Simulation summary

* L12 VIr₃ (111) surface, film thickness 4.4 Å: DFT-PBE density of states within about 0.2 eV of the Fermi level 1.224 states/eV per atom
* alpha-GeSe [Pnma], sheet, 4 layers: HSE06@PBE electron affinity 3.5 eV [expt.: GeSe (Pnma): electron affinity = 4.27 eV (ionisation energy less the band gap)]
* Li₂F (112̄0) surface [P3̄m1, trigonal], film thickness 7.2 Å: DFT-r2SCAN (remark: doubtful: it includes the strain energy of another functional's geometry) surface energy 0.5 J/m2
* ordered CdS₀.₆Se₀.₂Te₀.₂ [R3m, rhombohedral], arsenic dopant on a tellurium site, sublattice concentration 1/4: DFT-PBEsol lattice constant a 4.208 Å, lattice constant c 52.28 Å, mean distance from the doped site to its 4 nearest neighbours 2.561 Å, change in volume per atom -1.390 %
* SnPtSSe₃ [Pm, monoclinic], two-dimensional (2D) nanosheet, 4-layer stack: r²SCAN+rVV10 (remark: doubtful) ionization potential 5.0 eV
* HfSnO₄ [P3̄m1, trigonal], nitrogen dopant on an oxygen site (next to 3 Sn), sublattice concentration 1/16: PBE0@PBE (remark: doubtful) theoretical widest gap near the Fermi level 3.059 eV
* NiAl₂ [P3̄m1, trigonal]: DFT-PBE (remark: doubtful) mean Fermi velocity 5.840 10⁵ m/s
* Sc₃In₂GaN₆ [P2/m, monoclinic]: DFT-PBEsol theoretical band gap 1.3 eV
* CoNiCu (112̄0) surface [P3m1, trigonal], film thickness 3.7 Å: DFT-PBEsol density of states within about 0.2 eV of the Fermi level 1.294 states/eV per atom, spin polarisation near the Fermi level -73.32 %, largest spin moment on one atom 1.938 μB
* GeSi₂N₄ (010) surface [P2₁/m, monoclinic], film thickness 5.9 Å: HSE06@PBE theoretical smallest direct gap 2.985 eV
* GaAl4P3As2 [Imm2], (100) surface, 5.9 Å film: DFT-PBE mean distance to the nearest neighbour 2.382 Å, distance between the film's outermost nuclei 4.489 Å, shortest distance between two atoms 2.335 Å
* ordered WS₁.₂₅Te₀.₇₅ [Cm, monoclinic], tantalum dopant on a tungsten site (next to 5 S and 1 Te), sublattice concentration 1/8: DFT (LDA) theoretical widest gap near the Fermi level 0.471 eV, theoretical gap between filled and empty levels 0.000 eV
* carbon, boron on a lattice site in a sheet, +2% in-plane biaxial strain, 12.5% B doping: DFT-HSE06 (remark: doubtful) work function 5.6 eV
* Pt2GeSi [Pmma], (100) surface, 9.8 Å film: DFT-PBE density of states within about 0.2 eV of the Fermi level 0.192 states/eV per atom
* rock-salt zirconium carbide (001) surface, film thickness 9.3 Å: rVV10 (remark: doubtful: it includes the strain energy of another functional's geometry) surface energy 1.8 J/m2 [expt.: ZrC (Fm-3m): mean surface energy = 0.9 J/m²]
* YCo₂Ge₂ [I4/mmm, tetragonal], neutral cobalt on the germanium site, 25-atom simulation cell: DFT-PBEsol (remark: doubtful: the average over energy may be far from the value at the Fermi level itself, and can even change the other way) density of states within about 0.4 eV of the Fermi level 0.787 states/eV per atom
* ordered In₀.₈Al₀.₂P₀.₆As₀.₄ (112̄0) surface [R3m, rhombohedral], film thickness 8.3 Å: DFT-PBEsol ionization potential 5.2 eV
* Ta₂Ti₂P₃N [I4/mmm, tetragonal]: DFT-PBE density of states within about 0.4 eV of the Fermi level 0.681 states/eV per atom
* wurtzite SiGe [P63mc], (11-20) surface, 7.9 Å film, hydrogen-capped: HSE06@PBE electron affinity 2.8 eV
* ordered Mg₀.₄Zn₀.₆O [I4̄m2, tetragonal]: SevenNet-l3i5 (machine-learned potential) shear modulus (Hill average) 41.76 GPa, Young's modulus (Hill average) 112.7 GPa, elastic constant C11 200.8 GPa, elastic constant C12 62.74 GPa, elastic constant C13 111.3 GPa, elastic constant C33 150.6 GPa
* gallium arsenide, slab cut parallel to the (110) plane, film thickness ~8 Å: HSE06@PBE ionization potential 5.3 eV
* platinum disulfide [P3̄m1, trigonal], two-dimensional (2D) nanosheet, 2-layer stack: SevenNet-0+D3(BJ) (machine-learned potential) cleavage energy 0.6 J/m2
* alumina (112̄0) surface [R3̄, rhombohedral], film thickness 4.8 Å: DFT-PBEsol ionization potential 7.0 eV
* scheelite strontium tungstate: DFT-r2SCAN lattice constant a 5.445 Å, lattice constant c 11.94 Å [expt.: a = 5.416, c = 11.95 Å (scheelite)]